Calculated properties

SevenNet-l3i5 (machine-learned potential) run on ordered Mg₀.₇₅Zn₀.₂₅O (Pm-3m, No. 221) finished: elastic Debye temperature = 714.8 K
PBEsol run on NaMgPO₃ (Cmcm, No. 63) (remark: without LO-TO splitting) finished: highest zone-center phonon frequency = 768 cm⁻¹
r2SCAN+D3(BJ) run on ordered AlSe₀.₇₅S₀.₂₅ (P3m1, No. 156) finished: density = 3.253 g/cm³, mean distance to the nearest neighbour = 2.407 Å, lattice constant a = 3.693 Å, lattice constant c = 16.29 Å, mean distance from the Al site to its 4 nearest neighbours = 2.449 Å
LDA run on ordered Hf₀.₅Ti₀.₅O₂ (I4₁md, No. 109), (001) in-plane biaxial strain of +0.75% finished: calculated band gap = 2.36 eV [measured: Hf0.5Ti0.5O2 (orthorhombic, Pbcn): optical gap = 3.42 eV (film, as deposited, indirect allowed transition, XPS Hf:Ti 0.48:0.52, optical absorption)]
PBEsol run on EuHfO₂S (P4/mmm, No. 123) finished: formation energy = -2.79 eV per atom
MACE-MPA-0 (machine-learned potential) run on cubic SrZrO3 (Pm-3m), +1% biaxial strain in the (111) plane finished: volume = 15.0 Å³ per atom [measured: unstrained SrZrO3 (Pnma): volume = 13.79 Å³/atom (diffraction)]
PBE run on alpha2-Ti₃Ga finished: formation energy = -0.33 eV per atom
rVV10 run on Cd4As2Se (P-6m2) (remark: doubtful: it includes the strain energy of another functional's geometry) finished: formation energy = -0.11 eV per atom
PBEsol run on intermetallic CoCu (Pmmn, No. 59) finished: Poisson's ratio (Hill average) = 0.320, longitudinal speed of sound in a polycrystal = 5.637 km/s, transverse speed of sound in a polycrystal = 2.903 km/s, elastic Debye temperature = 437.1 K
r2SCAN+rVV10 run on ordered AlP₀.₂₅As₀.₇₅ (Amm2, No. 38) finished: hole mass (harmonic mean over directions) = 0.286 m_e, shear modulus (Hill average) = 46.23 GPa, Young's modulus (Hill average) = 116.5 GPa, Poisson's ratio (Hill average) = 0.260, Vickers hardness (empirical estimate) = 6.980 GPa
r2SCAN0 run on yttrium scandium aluminum nitride YSc₂AlN₄ (I4/mmm, No. 139) finished: calculated band gap = 2.43 eV
r2SCAN+rVV10 run on tungsten ditelluride (WTe₂), isolated sheet, in-plane uniaxial ε = +1.6%, ⊥ shortest lattice translation, other dimensions kept constant finished: ionization potential = 4.91 eV